Simulation summary

We ran MPB, on r2SCAN with the gap of HSE06 on Ba2LuNbO6 (Fm-3m) and found that its shortest wavelength with anomalous dispersion in a waveguide is 622 nm.

We ran HSE on hexagonal gallium(II) sulfide and found that its calculated bandgap energy is 2.29 eV. In the lab, it shows a band gap of 2.55 eV (derivative of transmittance and reflectance spectra).